DFT results

## MnRh$_{6}$Co (P-6m2), uniaxially strained by -1.2% along [1-100]
MACE-MPA-0 (machine-learned potential) results
strain energy: 1.997 meV/atom
uniaxial stress (tension positive): -3.946 GPa

## SmLaRh$_{2}$Cu$_{2}$ (Imm2)
PET-OMat-S (machine-learned potential) results
lowest zone-center optical phonon frequency (negative if imaginary): 74.48 cm^-1

## Zr3CN (R-3), +0.8% uniaxial strain along [0001]
r2SCAN+SOC results
mean density of states in a window of roughly ±0.2 eV centred on E$_{F}$: 0.687 states/eV per atom

## WMoO$_{5}$ (Amm2), (001) biaxial strain, ε = +1.2%
DFT (PBEsol) results
V/N: 13.3 Å3/atom

## SiO$_{2}$ (Ama2), (100) biaxial strain, ε = -1%
DFT-LDA results
computed band gap E$_{g}$: 6.43 eV
lab value: unstrained SiO2 (quartz, P3121): band gap = 9.0 eV (approximate)

## BaFeO$_{3}$ (Pm-3m), ferromagnetically ordered
HSE06 hybrid DFT results
maximum spin magnetic moment on a single atom: 3.548 Bohr magnetons

## L10 TaIr
PW91 results
remark: doubtful: it includes the strain energy of another functional's geometry
ΔH$_{f}$: -0.59 eV atom⁻¹

## Ga4TeSeS2, nanosheet, biaxial strain ε∥ = +4%
DFT-LDA results
strain energy: 26.69 meV/atom
mean in-plane stress (σ$_{xx}$ + σ$_{yy}$)/2 (negative in compression): 3.274 N/m

## Fe$_{2}$Si$_{3}$ (P-4c2), (001) biaxial strain, ε = +1.5%
DFT (PBEsol) results
remark: doubtful
strain energy: 6.603 meV/atom

## ScAlN$_{2}$ (P3m1)
DFT (PBEsol) results
lowest zone-center optical phonon frequency (negative if imaginary): 207.2 cm^-1
⟨ε$_{∞}$⟩: 5.936

## HfTaV$_{4}$N$_{6}$ (P3m1), ε$_{biax}$ = -2.4% in the (10-10) plane, all other strains zero
r2SCAN meta-GGA results
mean distance to the closest neighbouring atom: 2.061 Å
shortest V–X distance (X in the first shell): 2.021 Å
distance from vanadium to the furthest atom in its first coordination sphere: 2.073 Å

## KCu$_{2}$NbSe$_{4}$ (Ama2), (001) biaxial strain, ε = -1.6%
DFT (PBE) results
cell parameter a: 7.710 Å
unit cell dimension b: 19.01 Å
c: 5.761 Å
mass density: 4.523 g/cm³
mean distance to the closest neighbouring atom: 2.564 Å
shortest Nb–X distance (X in the first shell): 2.422 Å
lab value: KCu2NbSe4 (Ama2): a = 7.645, b = 18.791, c = 5.663 Å (single crystal, 106 K, single-crystal X-ray diffraction, on the paper's own axes)

## SnGeS$_{3}$Se (Ima2), (001) biaxial strain, ε = -1.5%
r2SCAN meta-GGA results
V/N: 22.1 Å3/atom

## Ta2CrC3 (Immm), -1% biaxial strain in the (001) plane
MACE-MPA-0 (machine-learned potential) results
strain energy: 3.491 meV/atom
average in-plane stress (tensile positive): -5.464 GPa

## Zr2As3PS12 (Pm)
DFT (PBE) results
ΔH$_{f}$: -0.51 eV atom⁻¹

## ScAl$_{2}$InO$_{6}$ (R3)
rSCAN results
computed band gap E$_{g}$: 4.11 eV

## WMo (Cmmm), (100) biaxial strain, ε = +2.4%
r2SCAN meta-GGA results
V/N: 16.3 Å3/atom

## FeRhPtAl (Pmmm)
optB88-vdW results
V/N: 14.2 Å3/atom

## LiAsF$_{6}$ (R-3), lattice parameters set to LiPtF$_{6}$ values
DFT (PBE) results
computed min. direct gap: 5.266 eV

## BiSbSeTe$_{2}$ (R3m), uniaxially strained by +1.2% along [0001]
DFT-LDA results
strain energy: 0.458 meV/atom
uniaxial stress (tension positive): 0.396 GPa

## TiIn$_{3}$N$_{4}$ (Pm-3m)
DFT (PBEsol) results
computed band gap E$_{g}$: 0.00 eV

## BaAg$_{2}$O$_{2}$ (P-3m1)
SevenNet-l3i5 (machine-learned potential) results
bulk modulus K: 73 GPa

## NbV (Cmmm)
MACE-MPA-0 (machine-learned potential) results
V/N: 15.9 Å3/atom

## HfZrTi$_{2}$O$_{8}$ (C222)
CHGNet 0.3.0 (machine-learned potential) results
V/N: 13.1 Å3/atom